DFT results

MACE-MPA-0 (machine-learned potential) gives Ti2Ge in P63/mmc, no. 194 a volume per atom of 16 Å3/atom. SevenNet-l3i5 (machine-learned potential) gives ZnMgGeO4 in Imma, no. 74 a volume per atom of 11 Å3/atom. DFT (LDA) gives half-Heusler PdTiGe (-1.5% biaxial strain in the (110) plane) a volume per atom of 16 Å3/atom. Experimentally, unstrained PdTiGe (P-62m) has a volume of 15.52 Å³/atom (293 K, diffraction). DFT-r2SCAN predicts that FeNb5 in P4/mmm, no. 123 has a volume per atom of 17 Å3/atom.